First-principles data

GeSi6C7 (No. 160) was studied in DFT (PBE), where its formation energy equals -0.2 eV/atom.
Within DFT (PBEsol), Ge4SSe2Te (No. 6) is found to have a theoretical band gap of 0.5 eV.
YbSi (No. 63) was studied in DFT (r2SCAN) (remark: doubtful), where its mean Fermi velocity equals 3.873 10⁵ m/s.
CGeSi10 (No. 8) was studied in DFT (PBE), where its volume equals 19 Å³/atom.
Within SevenNet-l3i5 (machine-learned potential), ScNbO4 (No. 4) is found to have a bulk modulus of 186 GPa.
fcc Au was studied in DFT (PBEsol), where its density of states within about 0.2 eV of the Fermi level equals 0.285 states/eV per atom, its mean Fermi velocity equals 13.39 10⁵ m/s, its shear modulus (Hill average) equals 25.74 GPa, its Young's modulus (Hill average) equals 73.58 GPa, its elastic constant C11 equals 192.9 GPa and its elastic constant C12 equals 164.3 GPa. Experimentally, it has a shear modulus of 29 GPa, a Young's modulus of 80 GPa (fcc, 293 K), a C11 of 190 GPa and a C12 of 157 GPa (fcc).
Within DFT (PBE), Sc3InAl2N6 (No. 99) (-0.8% (001) biaxial strain) is found to have a strain normal to the (001) plane of 0.648 %.
TaNbAsP (Imm2) (-2.4% biaxial strain in the (010) plane) was studied in SCAN, where its density of states within about 0.2 eV of the Fermi level equals 0.147 states/eV per atom, its energy relative to the unstrained cell equals 17.46 meV/atom and its mean in-plane stress, positive in tension equals -7.254 GPa.